Calculated properties

Calculations on C (#166) (under uniaxial strain of +1% in the [11̄00] direction, other dimensions fixed) with rev-vdW-DF2 yield a mean NN distance of 1.428 angstrom, a min. C–1NN distance of 1.428 angstrom and a d_max from C to its first coordination shell of 1.436 angstrom.

Calculations on Ba₂SnTiO₆ (#25) with HSE06 hybrid DFT yield a calculated E_gap of 3.18 eV.

Calculations on ordered Sc₀.₅In₀.₂₅Al₀.₂₅N (#8) (at 5 GPa) with DFT (PBE) yield an average electron effective mass of 0.53 mₑ.

With DFT-LDA, we obtain for a 2D sheet of NbMoS₄ a DOS within ~0.2 eV of EF of 0.482 states/eV per atom.

Calculations on Se (#51) (biaxially strained by +1.5% in the (001) plane) with PBE+D3(BJ) (remark: doubtful: it relaxed to a cell whose proportions differ from the given one's by over 8%) yield a lowest Γ-point phonon frequency excluding acoustic modes (imaginary reported as negative) of -25.04 cm⁻¹.

With revPBE, we obtain for WZ InAs (biaxially strained by -4.5% in the (0001) plane) a strain-induced change in total energy of 44.35 meV per atom and a mean in-plane stress σ∥ (positive = tensile) of -5.392 GPa.

Calculations on ordered WS₁.₅Se₀.₅ (#10) with HSE06 hybrid DFT yield a calculated direct band gap of 1.872 eV.

Calculations on VFeC (#156) (at 2 GPa) with DFT (PBE) yield a DOS within ~0.2 eV of EF of 0.936 states/eV per atom, a mean Fermi velocity ⟨vF⟩ of 2.302 10⁵ m/s, a near-EF spin polarization of 15.95 % and a largest single-site spin moment (m_max) of 1.015 μB.

With DFT (PBEsol), we obtain for HfTaN₂ (#187) (+1% strain applied along the [0001] axis) a DOS within ~0.2 eV of EF of 0.307 states/eV per atom, a mean Fermi velocity ⟨vF⟩ of 5.028 10⁵ m/s, a strain-induced change in total energy of 1.691 meV per atom and an axial stress under uniaxial loading (tensile positive) of 5.248 GPa.

With revPBE, we obtain for NaMgAs (#129) (+0.75% strain applied along the [001] axis) an average volume per atom of 24.5 Å^3/atom. Experiment gives unstrained NaMgAs (P4/nmm) a volume of 23.26 Å³/atom (diffraction).

With rev-vdW-DF2, we obtain for GeSb₂Se₄ (#160) a heat of formation of -0.25 eV atom⁻¹.

With DFT (PBEsol), we obtain for Cu2ZnHfSe4 (I-4) (+2% uniaxial strain along [001]) an average electron effective mass of 0.50 mₑ.